DFT results

formula  symmetry  system  functional  remark  result  expt.
TiCd  No. 129  -  r2SCAN meta-GGA  -  (ρλ)_ab 14.12 10⁻¹⁶ Ω m²; c-axis resistivity scaling figure of merit (ρ_0λ) 21.03 10⁻¹⁶ Ω m²  -
CdAs2O6  No. 162  -  r2SCAN meta-GGA  doubtful: it includes the strain energy of another functional's geometry  E_f -1.45 eV per atom  -
delta-Al3Ni2  -  under an applied pressure of 4 GPa  DFT (PBEsol)  -  300 K lattice-scattering resistivity in the basal plane 4.351 μΩ·cm; phonon-limited electrical resistivity ρ_c at 300 K 6.105 μΩ·cm; EPC constant λ 0.131; 300 K electron mean free path 30.20 nm  -
TaNb  No. 221  -  DFT (PBEsol)  -  EPC constant λ 1.093; 300 K electron mean free path 3.207 nm  TaNb (alloy, Im-3m): electron–phonon coupling constant = 0.78 (by McMillan's formula, from measured Tc and Debye temperature)
anatase TiO2  -  +2% (001) biaxial strain  PET-OMat-S (machine-learned potential)  -  energy relative to the unstrained structure 8.143 meV atom⁻¹; ⟨σ_∥⟩ (tension positive) 5.390 GPa  -
BaGaSiH  P3m1  -  PBEsol+D3  -  average volume per atom 19.7 Å3/atom  volume = 21.11 Å³/atom (diffraction)
alpha-Zr2N2S  -  -1.5% (0001) biaxial strain  PBEsol on HSE06 bands + SOC  -  orientation-averaged electron mobility at 300 K 234.3 cm² V⁻¹ s⁻¹; mean mobility of electrons parallel to the strained plane at T = 300 K 281.8 cm² V⁻¹ s⁻¹; μ_e at 300 K (⊥ strained plane) 139.2 cm² V⁻¹ s⁻¹; Tr(μ_h)/3 at T = 300 K 230.5 cm² V⁻¹ s⁻¹; average μ_h in the strain plane at 300 K 217.3 cm² V⁻¹ s⁻¹; hole mobility μ_h normal to the plane of strain at 300 K 256.8 cm² V⁻¹ s⁻¹  -
4H-ZnS  -  -  BLYP  -  electron effective mass 0.18 m_e  ZnS (F-43m): electron mass = 0.2 m_e (infrared cyclotron resonance in pulsed fields)
cubic V3Si  -  -  BLYP  -  average volume per atom 13.5 Å3/atom  volume = 13.30 Å³/atom (diffraction)
B1 TiC  -  under an applied pressure of 3 GPa  MEAM (force field)  without LO-TO splitting  highest optical phonon frequency at Γ 692 cm-1  -
BeCdSSe  No. 156  -  revPBE  -  calculated smallest direct gap 1.206 eV  -
alpha-MgH2  P42/mnm  -  DFT (PBEsol)  -  modulus of rigidity (Hill average) 32.62 GPa; Young's modulus (Voigt–Reuss–Hill average) 80.85 GPa; single-crystal elastic constant C11 68.52 GPa; single-crystal elastic constant C12 41.20 GPa; single-crystal elastic constant C13 31.23 GPa  -
Al2PAs  No. 156  -  GW (G0W0@PBE)  -  calculated band gap E_g 2.37 eV  -
HfSiC2  No. 156  uniaxial [1-100] strain of -0.8%  DFT (PBE)  -  average volume per atom 13.3 Å3/atom  -
vacancy-ordered double perovskite Rb2PtCl6  -  -  MACE-MPA-0 (machine-learned potential)  -  average volume per atom 30.9 Å3/atom  volume = 26.81 Å³/atom (diffraction)
TaV2B6  No. 166  -  DFT (PBEsol)  -  average volume per atom 8.2 Å3/atom  -
fluorite-type LuH2  Fm-3m  -  DFT (PBEsol)  doubtful  modulus of rigidity (Hill average) 64.90 GPa; Young's modulus (Voigt–Reuss–Hill average) 159.6 GPa; single-crystal elastic constant C11 159.7 GPa; single-crystal elastic constant C12 67.65 GPa; Poisson's ratio (Voigt–Reuss–Hill average) 0.230; polycrystalline longitudinal elastic wave velocity v_l 4.386 km/s  -
antifluorite Mg2C  -  -  DFT (PBEsol)  -  ρ_calc 2.528 g/cm^3; average nearest-neighbor distance ⟨d_NN⟩ 2.347 angstrom; lattice constant a 5.421 angstrom; mean distance between the magnesium site and the 4 closest atoms 2.347 angstrom  density = 2.503 g/cm³ (cubic)
Ni2Ga3  P-3m1  +1% biaxial strain in the (0001) plane  PET-OMAD-S (machine-learned potential)  -  average volume per atom 13.7 Å3/atom  unstrained Ni2Ga3 (P-3m1): volume = 13.89 Å³/atom (diffraction)
TiAgCu2  No. 119  -  EAM (force field)  doubtful: it relaxed to a cell whose proportions differ from the given one's by over 8%  average volume per atom 15.1 Å3/atom  -
YAlN2  P3m1  -  DFT (PBEsol)  -  electron effective mass 0.25 m_e  -
SrGa4  No. 139  -  DFT (PBEsol)  -  lattice constant a 4.393 angstrom; lattice parameter c 10.64 angstrom; ρ_calc 5.930 g/cm^3; average nearest-neighbor distance ⟨d_NN⟩ 2.712 angstrom  a = 4.447, c = 10.73 Å (120 K, diffraction)
HfZr2C3  P-3m1  on the lattice of HfTa2C3  DFT (PBE)  -  density of states within about 0.2 eV of the Fermi energy 0.136 states/eV per atom  -
InGaBP3  No. 44  -  r2SCAN meta-GGA  -  electron effective mass 0.34 m_e  -
Cu2Al3  No. 164  -  DFT (PBEsol)  -  average volume per atom 14.5 Å3/atom  -
orthorhombic SiS2  Ibam  +2.4% biaxial strain in the (100) plane  DFT-LDA  -  calculated smallest direct gap 2.797 eV  -
LaAuGe  No. 186  uniaxial [0001] strain of +1.6%  r2SCAN+SOC  doubtful  density of states within about 0.2 eV of the Fermi energy 0.249 states/eV per atom  -
hcp Re  P63/mmc  -2.4% biaxial strain in the (0001) plane  r2SCAN meta-GGA  without LO-TO splitting  highest optical phonon frequency at Γ 130 cm-1  -
BaSi  Cmcm  -  DFT (PBE)  -  density of states within about 0.2 eV of the Fermi energy 0.312 states/eV per atom; polarization-averaged intraband plasma energy 1.992 eV; direction-averaged ρλ 53.05 10⁻¹⁶ Ω m²  -
rock-salt PbSe  Fm-3m  -  r2SCAN meta-GGA  -  average volume per atom 29.4 Å3/atom  volume = 28.71 Å³/atom (diffraction)
antiperovskite Sr3NSb  -  under an applied pressure of 1 GPa  mBJ  -  calculated smallest direct gap 0.735 eV  Sr3NSb (Pm-3m): optical gap = 1.15 eV (at an unstated temperature, by diffuse reflectance, on a powder)
BaMg2Sb2  No. 164  -  HSE06@PBE  -  calculated band gap E_g 1.37 eV  -